Computed values

Compound; Symmetry; Case; Theory; Mean atomic volume [Å3/atom]; experiment
intermetallic PbSn; Pm-3m; -; DFT (LDA); 28.2; -
In3AlP4 (indium aluminum phosphide); P-43m; -1.2% (001) biaxial strain; SevenNet-0 (machine-learned potential); 24.6; -
Sr2OTe; R-3m; -; DFT (LDA); 24.3; -
Ga2PAs; C2; -; GFN1-xTB (tight binding); 23.2; -
intermetallic RuNi2Ga; Fm-3m; -; PET-OMat-S (machine-learned potential); 12.5; -
Mo2Co; Fm-3m; -; PET-OMAD-S (machine-learned potential); 15.3; -
SiO2; P6322; +2.4% biaxial strain in the (0001) plane; Tersoff (force field); 17.0; unstrained SiO2 (P3221): volume 12.56 Å³/atom (298 K, diffraction)
Ga3NSb2; I-4m2; -; DFT-PBEsol; 21.7; -
wurtzite AlN; P6_3mc; -1.6% (0001) biaxial strain; SevenNet-l3i5 (machine-learned potential); 10.4; unstrained AlN (P63mc): volume 10.43 Å³/atom (diffraction)
TiCoCu2; P4mm; -; DFT-PBEsol; 12.1; -
TiNb2MoN4 (titanium niobium molybdenum nitride); P3m1; -1% (11-20) biaxial strain; PET-MAD-S 1.6 (machine-learned potential); 10.2; -
GeO2; C2; -; CHGNet 0.3.0 (machine-learned potential); 19.8; GeO2 (P42/mnm): volume 9.23 Å³/atom (diffraction)
PbPd3S4 (lead palladium sulfide); Pmmm; -; PET-OMat-S (machine-learned potential); 22.1; -
Pb2BaC2O6F2; R-3m; -2.25% (10-10) biaxial strain; rev-vdW-DF2; 13.6; unstrained Pb2BaC2O6F2 (R-3m): volume 14.03 Å³/atom (293 K, diffraction)
BaPbCuO3 (barium lead copper oxide); Imm2; at 2.5 GPa; PET-MAD-S 1.6 (machine-learned potential); 15.7; -
intermetallic Ga4Sn3Pb; I-42m; -; MACE-MPA-0 (machine-learned potential); 24.6; -